MnSe [P-3m1]; TPSSh; theoretical smallest direct gap: 2.415 eV; largest spin moment on one atom: 4.305 μB; median energy of the optical transitions: 5.904 eV [experiment: MnSe (F-43m): band gap = 3.4 eV (film)]
AuSr2AsO6 [C2/m], (010) plane strained biaxially by +1.5%; DSH; theoretical smallest direct gap: 4.288 eV